Calculated properties

We ran r²SCAN+rVV10 on rhombohedral aluminium arsenite (#148) and found that its volumetric mass density is 4.04 g cm⁻³, its energy relative to the most stable decomposition products is 0 meV atom⁻¹ and its atomization energy per atom is 5.41 eV per atom. When rhombohedral B3PS2 (#160) is calculated with DFT-HSE06, the calculated Eg^dir is 3.57 eV, the volumetric mass density is 2.50 g cm⁻³ and the energy relative to the most stable decomposition products is 59 meV atom⁻¹. We ran HSE06+D3 on HgIn2Se4 (C2/m) and found that its energy relative to the most stable decomposition products is 27 meV atom⁻¹. We ran DFT-r2SCAN on monoclinic Cu2P2SSe (#11) and found that its net spin moment is 0.0 μ_B/atom. When K3TiPt2 (P-3m1) (wavelength: 633, thickness: 10) is calculated with PBEsol, for the best-conducting or the mean polarisation (remark: above a zero of ε1 at 0.87 eV that is too damped to count), the lowest plasmon resonance energy (max-conductivity or avg. polarization) is 6.79 eV. When Rb2Cd2Si2O7 (P-31m) is calculated with DFT-r2SCAN, the electron band mass is 0.41 m0. When tetragonal thorium titanium nitride Th3Ti2N6 (#139) is calculated with DFT-PBEsol, the resistivity ρ at 300 K is 78 uOhm cm. When orthorhombic potassium silver oxide KAgO (#67) is calculated with DFT-r2SCAN, the E_f is -0.8 eV per atom. We ran r²SCAN+rVV10 on hexagonal barium gold arsenide BaAuAs (#194) and found that its volumetric mass density is 8.39 g cm⁻³, its energy relative to the most stable decomposition products is -148 meV atom⁻¹, its atomization energy per atom is 4.11 eV per atom and its D(EF) is 0.03 per eV per atom. We ran DFT-r2SCAN on hexagonal potassium gold phosphide K5AuP2 (#194) and found that its electronic dielectric constant is 5.25. We ran DFT-r2SCAN on Li3VO4 (Pmn21) (remark: without LO-TO splitting) and found that its maximum zone-center phonon frequency (no LO-TO splitting) is 853 cm⁻¹. In the lab, Li3VO4 (Pmn21) shows a highest zone-centre phonon of 884 cm⁻¹ (powder, infrared absorption). When tetragonal hafnium nickel hydride Hf3NiH4 (#123) is calculated with DFT-r2SCAN, the volumetric mass density is 11.83 g cm⁻³, the energy relative to the most stable decomposition products is 39 meV atom⁻¹, the atomization energy per atom is 4.62 eV per atom and the D(EF) is 0.53 per eV per atom. We ran r²SCAN+rVV10 on PbSn2Se3 (Cmc21) and found that its net spin moment is 0.0 μ_B/atom. When trigonal strontium calcium silver phosphide SrCaAg2P2 (#164) is calculated with r²SCAN+rVV10, the cell volume per atom is 22 Å3/atom. We ran DFT-r2SCAN on SrAl(HF2)F4 (C2) and found that its cell volume per atom is 11 Å3/atom. When trigonal Br3LuSe2W (#147) is calculated with r²SCAN+rVV10, the volumetric mass density is 6.62 g cm⁻³, the energy relative to the most stable decomposition products is 12 meV atom⁻¹ and the atomization energy per atom is 4.69 eV per atom. When orthorhombic intermetallic CsK3AuBi (#63) is calculated with DFT-HSE06, the calculated Eg^dir is 0.96 eV. When tetragonal sodium cobalt nickel germanide Na2CoNiGe2 (#115) is calculated with DFT-r2SCAN, the E_f is -0.2 eV per atom. We ran rev-vdW-DF2 on tetragonal silver tetrathiotungstate (#121) and found that its volumetric mass density is 5.18 g cm⁻³ and its energy relative to the most stable decomposition products is 116 meV atom⁻¹. We ran DFT-r2SCAN on hexagonal intermetallic Li3BaHg2 (#191) and found that its cell volume per atom is 25 Å3/atom. When Li3Ge (Fm-3m) is calculated with anisotropic Eliashberg theory in PBEsol, the anisotropic Eliashberg Tc is 0.7 K. When tetragonal zinc carbodiimide (#119) is calculated with rev-vdW-DF2, the volumetric mass density is 3.33 g cm⁻³ and the energy relative to the most stable decomposition products is -81 meV atom⁻¹. When rhombohedral beryllium carbonate (#167) is calculated with DFT-HSE06, the cell volume per atom is 7 Å3/atom. When orthorhombic AgCl2Cs is calculated with HSE06+D3, the cell volume per atom is 29 Å3/atom. Measurements on AgCl2Cs (Cmcm) find a volume of 29.84 Å³/atom (diffraction). We ran a constant relaxation time in r²SCAN with spin-orbit coupling on monoclinic nickel hafnium sulfide NiHf2S4 (#8) (temperature: 600, doping: 21) and found that its n-type Seebeck coefficient S (CRTA, n = 10²¹ cm⁻³, T = 600 K) is -109 μV/K and its thermoelectric power for 10²¹ holes/cm³ at 600 K assuming a constant relaxation time is 90 μV/K. When rhombohedral B4Hg6O9 (#146) is calculated with DFT-HSE06, the calculated Eg^dir is 4.04 eV. We ran DFT-r2SCAN on cubic scandium titanium nitride ScTi3N4 (#221) and found that its volumetric mass density is 5.13 g cm⁻³, its energy relative to the most stable decomposition products is 34 meV atom⁻¹, its atomization energy per atom is 6.62 eV per atom and its D(EF) is 0.39 per eV per atom. When orthorhombic BCLu (#63) is calculated with DFT-PBEsol, the Allen–Dynes logarithmic average frequency is 36.4 meV and the λ × mean-squared phonon energy is 906 meV². When InI (Pm-3m) is calculated with r²SCAN+rVV10, the calculated Kane energy parameter of the lowest vertical band-to-band transition is 2.83 eV. When tetragonal intermetallic Au4Cd (#87) is calculated with DFT-r2SCAN, the integrated solar absorptance A_sol of an optically flat surface is 18 %, the plasmonic quality factor −ε1/ε2 at 633 nm is 5.46, the optical reflectivity at a wavelength of 633 nm is 91 %, the T_vis (daylight, 10 nm thick film) is 57 %, the reflectivity difference ΔR between polarisations at λ = 633 nm is 1 points and the principal plasma energy ratio ħω_p,mid/ħω_p,max is 1. We ran Boltzmann equation in PET-MAD, on a structure that the potential relaxed and DFT didn't on cubic actinium cobalt aluminum oxide Ac2CoAlO6 (#225) (temperature: 300) and found that its coherence fraction κC/κL at 300 K (MLIP, BTE) is 7 %, its 4ph share of the total scattering rate of heat-carrying phonons at 300 K (phonon BTE with an ML potential) is 6 % and its phonon mean free path at 50% cumulative lattice thermal conductivity at 300 K (BTE, machine-learning potential) is 15.8 nm. We ran r²SCAN+rVV10 on monoclinic sodium lithium gold oxide Na2Li3AuO4 (#12) and found that its net spin moment is 0.0 μ_B/atom.